Calculated properties

formula	symmetry	system	experiment	method	remark	result
HfMo2	No. 227	neutral Mo_Hf defect, Mo-rich case, periodic cell with 24 atoms	-	DFT-LDA	doubtful: it includes the strain energy of another functional's geometry	formation enthalpy 1.51 eV
TiTa2	P-3m1	(0001) surface, 8.5 Å film	-	GGA-PBEsol	-	mean nearest-neighbour distance 2.662 Å; geometric slab thickness excluding atomic radii 6.873 Å; shortest interatomic distance 2.580 Å
spinel MgRh2O4	No. 227	Cu_Mg defect, 1 in every 8 substituted	-	GGA-PBE	doubtful	net magnetic moment of the simulation cell (spin only) 0.993 μB
BAlAs2	No. 115	neutral v_As defect, 32 atoms per supercell, pure elements as reference	-	MACE-MPA-0 (machine-learned potential)	-	formation enthalpy 1.98 eV
Fe	Fm-3m	-	Fe (γ, Fm-3m): ordered moment = 0.7 μB (for Fe, neutron diffraction)	GGA-PBE	doubtful	largest on-site spin moment 0.001 μB
Ga5PAs4	No. 160	(11-20)-oriented surface, film 8.1 angstroms in thickness	-	DFT-LDA	doubtful: it includes the strain energy of another functional's geometry	surface energy per unit area 0.80 J/m^2
CoNiAl2	No. 4	(0 0 1)-oriented surface, film 18.3 angstroms in thickness	-	GGA-PBEsol	-	E_vac − E_F 4.54 eV
SnSi3C4	No. 215	Al_Sn defect, 1 in every 8 substituted	-	r2SCAN meta-GGA	-	lattice constant a 4.512 Å; mean dopant–neighbour distance over the 4 closest atoms 1.992 Å; per-atom volume change ΔV/V_0 -0.885 %
CuPt-ordered InGaAs2	R3m	neutral In-on-As antisite (next to 1 Ga and 3 In), 28-atom cell, from the pure elements	-	GGA-PBEsol	-	formation enthalpy 2.35 eV
HfZrTiN3	No. 44	-	-	GGA-PBE	-	volume per atom 11.2 Å³/atom
Sc2AuGaTe5	No. 156	neutral Sc_Au defect, 36 atoms per supercell, pure elements as reference	-	rev-vdW-DF2	-	formation enthalpy -3.06 eV
L12 Ni3Fe	-	-	volume = 11.14 Å³/atom (diffraction)	DFT-LDA	-	volume per atom 10.2 Å³/atom
SnGe5	No. 156	Ga_Sn defect, 1 in every 4 substituted	-	DFT-LDA	-	D(E) averaged from about 0.4 eV below to about 0.4 eV above E_F 0.110 states/eV per atom
TaNbCN	No. 160	(11-20)-oriented surface, film 9.4 angstroms in thickness	-	GGA-PBEsol	-	E_vac − E_F 3.96 eV
LaLu5Al2O12	Cm	-	-	MACE-MPA-0+D3(BJ) (machine-learned potential)	-	formation energy from the elements -3.71 eV per atom
HfZrN2	No. 123	-	-	DFT-LDA	-	D(E) averaged from about 0.4 eV below to about 0.4 eV above E_F 0.321 states/eV per atom
GeSi4C5	No. 156	neutral Ge_Si defect (site 4 of 4), 40 atoms per supercell	-	GGA-PBEsol	-	average nearest-neighbor outward relaxation at the defect site 0.059 Å; largest atomic shift in the host crystal 0.069 Å
InGaAl2O6	No. 146	Mg_Al defect (site 2 of 2), 1 in every 8 substituted	-	GGA-PBE	-	lattice constant a 5.105 Å; length of lattice vector c 13.61 Å; mean dopant–neighbour distance over the 6 closest atoms 2.085 Å; per-atom volume change ΔV/V_0 1.132 %
Mg6SiGe2	Immm	(001) surface, 20.2 Å film	-	GGA-PBE	doubtful: it includes the strain energy of another functional's geometry	surface energy per unit area 0.86 J/m^2
Bi2Se	No. 164	(10-10)-oriented surface, film 10.8 angstroms in thickness	-	GGA-PBEsol	doubtful	D(E) averaged from about 0.2 eV below to about 0.2 eV above E_F 0.253 states/eV per atom
HfNbC2	No. 123	neutral v_Nb defect, 32 atoms per supercell	-	rev-vdW-DF2	-	D(E) averaged from about 0.4 eV below to about 0.4 eV above E_F 0.261 states/eV per atom
zirconium diselenide	-	ultrathin sheet	-	HSE06 hybrid DFT	-	E_vac − E_VBM 6.01 eV
SnPtS4	No. 12	ultrathin sheet, 2-layer stack	-	PBE+D3(BJ)	-	mean nearest-neighbour distance 2.429 Å; separation of the outermost nuclei along the surface normal 8.271 Å; average interlayer spacing 5.445 Å
PbCdTe2	No. 160	ultrathin sheet, 2-layer stack	-	vdW-DF-cx	doubtful	E_vac − E_VBM 5.43 eV
In	Im-3m	(111) surface, 8.6 Å film	-	GGA-PBEsol	doubtful	D(E) averaged from about 0.2 eV below to about 0.2 eV above E_F 0.381 states/eV per atom
TaWC	P3m1	-	-	GGA-PBEsol	-	lattice constant a 3.073 Å; length of lattice vector c 4.739 Å; ρ_calc 16.14 g cm⁻³; mean nearest-neighbour distance 2.133 Å; shortest interatomic distance 2.118 Å
TaW2N3	No. 190	(10-10)-oriented surface, film 8.7 angstroms in thickness	-	GGA-PBE	-	E_vac − E_F 4.38 eV
3C-silicon carbide	No. 216	(1 1 0)-oriented surface, film thickness: 6.2 Å, termination: H	-	r2SCAN meta-GGA	-	γ (relative to bulk and molecular H2) -0.065 J/m^2
MgCdZnO3	P3m1	-	-	HSE06+D3(BJ)	-	calculated widest band gap in the vicinity of the Fermi level 2.542 eV; calculated occupied-unoccupied gap 2.542 eV
NaCu2	Fd-3m	-	-	r2SCAN meta-GGA	-	D(E) averaged from about 0.4 eV below to about 0.4 eV above E_F 0.274 states/eV per atom
indium(III) antimonide	-	(110)-oriented slab, approximately 9 Å thick, with P on the outermost Sb sites	-	PBE+D3(BJ)	-	calculated VBM–CBM gap 0.52 eV
MoSTe	P63mc	sheet, 3 layers	-	PBE+D3(BJ)	doubtful	E_vac − E_F 3.27 eV